{"compound": "hexagonal diamond Si", "space_group": "P63/mmc", "system": "+0.5% biaxial strain in the (10-10) plane", "method": "GGA-PBE", "c-axis length [Å]": 6.394, "theoretical density [g/cc]": 2.267, "average nearest-neighbour interatomic distance [Å]": 2.364, "shortest Si–X distance (X in the first shell) [Å]": 2.364, "longest Si–X distance (X = first-shell neighbor) [Å]": 2.390, "ε⊥ (normal to the (10-10) plane) [%]": -0.223, "experiment": "unstrained Si (Si(IV), hexagonal hP4, P63/mmc): a = 3.8, c = 6.28 Å (293 K, metastable phase); unstrained Si (amorphous): density 2.3 g/cm³ (298 K)"}
{"compound": "ordered In2S1.5Se1.5", "space_group": "R32", "system": "ε_biax = -1.2% in the (10-10) plane", "method": "GGA-PBE", "c-axis length [Å]": 18.18, "theoretical density [g/cc]": 5.362, "average nearest-neighbour interatomic distance [Å]": 2.646, "shortest Se–X distance (X in the first shell) [Å]": 2.677, "longest Se–X distance (X = first-shell neighbor) [Å]": 2.866, "ε⊥ (normal to the (10-10) plane) [%]": 1.295}
{"compound": "calcite-type cadmium carbonate", "system": "ε_biax = +1.5% in the (10-10) plane", "method": "r²SCAN", "c-axis length [Å]": 16.53, "theoretical density [g/cc]": 4.872, "average nearest-neighbour interatomic distance [Å]": 1.494, "shortest Cd–X distance (X in the first shell) [Å]": 2.301, "longest Cd–X distance (X = first-shell neighbor) [Å]": 2.331, "ε⊥ (normal to the (10-10) plane) [%]": -1.505, "experiment": "unstrained CdCO3 (R-3c): a = 4.92, c = 16.295 Å (powder XRD); unstrained CdCO3 (hexagonal, R-3c): density 5.026 g/cm³"}
{"compound": "BiNb2Ge2Sb", "space_group": "P4mm", "system": "ε_biax = +1.6% in the (100) plane", "method": "GGA-PBEsol", "c-axis length [Å]": 8.415, "theoretical density [g/cc]": 9.314, "average nearest-neighbour interatomic distance [Å]": 2.764, "shortest Ge–X distance (X in the first shell) [Å]": 2.648, "longest Ge–X distance (X = first-shell neighbor) [Å]": 2.770, "ε⊥ (normal to the (100) plane) [%]": -1.179}
{"compound": "t-selenium", "system": "uniaxially strained by +2% along [11-20]", "method": "r²SCAN+D3(BJ)", "c-axis length [Å]": 5.009, "theoretical density [g/cc]": 4.816, "average nearest-neighbour interatomic distance [Å]": 2.381, "shortest Se–X distance (X in the first shell) [Å]": 2.381, "longest Se–X distance (X = first-shell neighbor) [Å]": 2.383, "average lateral strain [%]": -0.577, "experiment": "unstrained Se (hexagonal, P3121): a = 4.366, c = 4.959 Å (298 K); unstrained Se (hexagonal-rhombohedral, gray, P3121): density 4.8 g/cm³"}
{"compound": "Li3Ag3Sn2", "space_group": "R3m", "system": "uniaxially strained by -1% along [1-100]", "method": "r²SCAN", "c-axis length [Å]": 22.79, "theoretical density [g/cc]": 6.798, "average nearest-neighbour interatomic distance [Å]": 2.816, "shortest Sn–X distance (X in the first shell) [Å]": 2.799, "longest Sn–X distance (X = first-shell neighbor) [Å]": 3.346, "average lateral strain [%]": 0.484}
{"compound": "Cd3B2Ge3C2", "space_group": "P-6m2", "method": "GGA-PBE", "remark": "doubtful", "c-axis length [Å]": 14.03}
{"compound": "HfTiAg", "space_group": "I4mm", "system": "ε_biax = +0.5% in the (100) plane", "method": "GGA-PBEsol", "c-axis length [Å]": 11.64, "theoretical density [g/cc]": 10.11, "average nearest-neighbour interatomic distance [Å]": 2.853, "shortest Ag–X distance (X in the first shell) [Å]": 2.831, "longest Ag–X distance (X = first-shell neighbor) [Å]": 3.086, "ε⊥ (normal to the (100) plane) [%]": -0.451}